{"formula": "Pb3BaSe3S", "sg": "I4/mmm, No. 139", "xc": "SevenNet-0 (machine-learned potential)", "volume per atom [Å^3/atom]": 31.3}
{"formula": "potassium silver gold selenide K2AgAuSe2", "sg": "Amm2, No. 38", "xc": "GGA-PBEsol", "volume per atom [Å^3/atom]": 26.7}
{"formula": "Sn2Pb3Se2Te3", "sg": "R3m, No. 160", "xc": "GGA-PBEsol", "volume per atom [Å^3/atom]": 30.4}
{"formula": "Ru-Co-Ni-Al compound Ru2Co2NiAl5", "sg": "Amm2, No. 38", "xc": "MACE-MPA-0 (machine-learned potential)", "volume per atom [Å^3/atom]": 12.5}
{"formula": "Be2ZnSe3", "sg": "Cc", "xc": "PET-OMAD-S (machine-learned potential)", "volume per atom [Å^3/atom]": 18.5}
{"formula": "yttrium scandium indium nitride YSc2InN4", "sg": "P2/m, No. 10", "xc": "WC", "volume per atom [Å^3/atom]": 12.4}
{"formula": "rock-salt scandium monosulphide", "sg": "Fm-3m, No. 225", "xc": "LDA", "volume per atom [Å^3/atom]": 16.5, "lab value": "volume = 17.23 Å³/atom (diffraction)"}
{"formula": "ordered Sn0.25Ge0.75", "sg": "Imm2, No. 44", "xc": "LDA", "volume per atom [Å^3/atom]": 24.5}
{"formula": "AgRhCaSrN", "sg": "Pmmm, No. 47", "xc": "BEEF-vdW", "volume per atom [Å^3/atom]": 21.6}
{"formula": "Mg-Hf-Zn compound MgHfZn2", "sg": "Fm-3m, No. 225", "xc": "r2SCAN+SOC", "volume per atom [Å^3/atom]": 17.1}
{"formula": "Cr-Mn-Co compound CrMn2Co", "sg": "P4/mmm, No. 123", "xc": "GGA-PBEsol", "remark": "doubtful", "volume per atom [Å^3/atom]": 11.2}
{"formula": "Cd2ZnSe3", "sg": "P31m", "xc": "GGA-PBEsol", "volume per atom [Å^3/atom]": 26.1}
{"formula": "Pd-Au-Cu compound Pd2AuCu3", "sg": "P4/mmm, No. 123", "xc": "r²SCAN", "volume per atom [Å^3/atom]": 13.6}
{"formula": "Ru-Rh-Pt compound RuRh2Pt6", "sg": "C2/m, No. 12", "xc": "GGA-PBEsol", "volume per atom [Å^3/atom]": 14.5}
{"formula": "Y-Rh-Zn-Cd compound YRhZn2Cd2", "sg": "Imm2, No. 44", "xc": "SOGGA", "volume per atom [Å^3/atom]": 17.3}
{"formula": "Sn3Pd2RhYLa2", "sg": "Amm2, No. 38", "xc": "GGA-PBEsol", "volume per atom [Å^3/atom]": 22.2}
{"formula": "Hf2WGa3", "sg": "R-3m", "xc": "MACE-MPA-0 (machine-learned potential)", "volume per atom [Å^3/atom]": 16.9}
{"formula": "Nb4GeSe8", "sg": "F-43m, No. 216", "xc": "r²SCAN", "volume per atom [Å^3/atom]": 22.4}
{"formula": "HCdOF", "sg": "Pmn21", "xc": "SevenNet-l3i5 (machine-learned potential)", "volume per atom [Å^3/atom]": 12.1}
{"formula": "cobalt diselenide", "sg": "Fd-3m, No. 227", "xc": "PET-OMat-S (machine-learned potential)", "volume per atom [Å^3/atom]": 19.5, "lab value": "CoSe2 (Pa-3): volume = 16.76 Å³/atom (diffraction)"}
{"formula": "MnUBa2S4O2", "sg": "I4/mmm, No. 139", "xc": "GGA-PBEsol", "volume per atom [Å^3/atom]": 21.3}
{"formula": "barium lead fluoride Ba2PbF6", "sg": "Immm, No. 71", "xc": "PET-MAD-S 1.6 (machine-learned potential)", "volume per atom [Å^3/atom]": 19.0}
{"formula": "Hf-Zr-Pt-Al compound HfZr2Pt3Al3", "sg": "Amm2, No. 38", "xc": "PET-MAD-S 1.6 (machine-learned potential)", "remark": "doubtful: it relaxed to a cell whose proportions differ from the given one's by over 8%", "volume per atom [Å^3/atom]": 17.7}
{"formula": "PoGa2Se4", "sg": "I4/m", "xc": "PET-MAD-S 1.6 (machine-learned potential)", "volume per atom [Å^3/atom]": 27.3}
{"formula": "Zr-Co-Pt compound Zr4CoPt", "sg": "P4/mcc, No. 124", "xc": "GGA-PBEsol", "volume per atom [Å^3/atom]": 18.7}
{"formula": "Ir16NiPt", "sg": "C2/m", "xc": "GGA-PBEsol", "volume per atom [Å^3/atom]": 13.9}
{"formula": "SnCs2Cl4I2", "sg": "I4/mmm, No. 139", "xc": "r²SCAN", "volume per atom [Å^3/atom]": 36.6}
{"formula": "Ca-Ag-Ga compound CaAg3Ga3", "sg": "P21/m, No. 11", "xc": "r2SCAN+D4", "volume per atom [Å^3/atom]": 18.7}
{"formula": "Hf-Fe-In compound Hf3Fe2In", "sg": "P4/mmm, No. 123", "xc": "PET-OMat-S (machine-learned potential)", "volume per atom [Å^3/atom]": 17.7}
{"formula": "CaAg2GaS4", "sg": "I-42m", "xc": "MACE-MPA-0 (machine-learned potential)", "volume per atom [Å^3/atom]": 21.3}
{"formula": "Ti-Fe-Pt compound TiFePt2", "sg": "I4/mmm, No. 139", "xc": "GGA-PBEsol", "volume per atom [Å^3/atom]": 14.0}
{"formula": "SrCa2Ir", "sg": "Cmcm", "xc": "LDA", "volume per atom [Å^3/atom]": 27.9}